* rhombohedral ordered Mg0.5Cd0.5S in No. 160, uniaxial strain ε = -0.5% along [0001]: GGA-PBEsol cell volume per atom 23.6 Å³/atom
* KLiCdS2 in P3m1: MS1 electron band mass 0.26 m_0
* HfSnS2 in R-3m: GGA-PBEsol cell volume per atom 22.7 Å³/atom
* rhombohedral MnFe2Co in No. 166: MEAM (force field) compression modulus 176 GPa
* tetragonal ordered In0.5Al0.25Ga0.25S in No. 121: GGA-PBEsol compression modulus 40 GPa
* triclinic Ba2LaRuO6 in No. 2: r²SCAN (remark: not the ground state) cell volume per atom 15.7 Å³/atom; vs observed: volume 15.59 Å³/atom (diffraction)
* V2AlC MAX phase in No. 194, uniaxial strain ε = +4.5% along [1-100]: optB88-vdW density of states N(E) averaged over approximately E_F ± 0.2 eV 0.635 states/eV per atom, strain energy per atom 20.24 meV/atom, tension-positive uniaxial stress 11.60 GPa
* orthorhombic Ti2WPd3Ge3 in No. 38: HSE06 cell volume per atom 15.3 Å³/atom
* monoclinic SbTe5 in No. 10, +3% biaxial strain parallel to (001): PET-OMAD-S (machine-learned potential) (remark: without LO-TO splitting) highest Γ-point phonon frequency 134 cm⁻¹
* orthorhombic Ti3Mo3Al2 in No. 25: GGA-PBEsol cell volume per atom 15.3 Å³/atom
* tetragonal AgYSn2 in No. 123: r²SCAN-L density of states N(E) averaged over approximately E_F ± 0.2 eV 0.440 states/eV per atom
* BaZrAs2 in P63/mmc: WC cell volume per atom 25.9 Å³/atom
* hexagonal ordered ZrSb0.5P0.5 in No. 194: r²SCAN density of states N(E) averaged over approximately E_F ± 0.2 eV 0.248 states/eV per atom
* tetragonal LiYS2 in No. 141, (001) plane strained biaxially by +1.6%, remaining dimensions unchanged: r²SCAN (remark: without LO-TO splitting) highest Γ-point phonon frequency 269 cm⁻¹
* trigonal InGa2AsSb2 in No. 156, -1.2% biaxial strain parallel to (0001): LDA cell volume per atom 27.4 Å³/atom
* orthorhombic Co4AlIn2Ge in No. 47: r²SCAN cell volume per atom 13.4 Å³/atom
* tetragonal Co4Ni5 in No. 139: HSE06 ΔH_f -0.12 eV atom⁻¹
* monoclinic K6F4BrCl in No. 12: GGA-PBEsol electron band mass 0.49 m_0
* ScPt2 in I4/mmm: GGA-PBEsol calculated band-gap energy 0.00 eV; vs observed: ScPt2 (Laves, Fd-3m): band gap 0 eV (a metal, no gap)
* tetragonal ordered Mg0.4Hg0.2Zn0.4Te in No. 119, external pressure of 1.5 GPa: GGA-PBEsol (remark: without LO-TO splitting) highest Γ-point phonon frequency 303 cm⁻¹
* RbKNaAs in F-43m: SCAN+rVV10 reciprocal of the direction-averaged inverse hole effective mass 0.424 m_0
* rhombohedral CsNbCl6 in No. 166: GGA-PBEsol (remark: without LO-TO splitting) highest Γ-point phonon frequency 363 cm⁻¹
* monoclinic ordered Si0.5Ge0.5O2 in No. 9, -0.8% biaxial strain parallel to (001): r²SCAN0 calculated E_g^dir 7.864 eV
* monoclinic CaNi3ZnAl in No. 10, uniaxial strain ε = -1.5% along [100]: PET-OMat-S (machine-learned potential) cell volume per atom 15.0 Å³/atom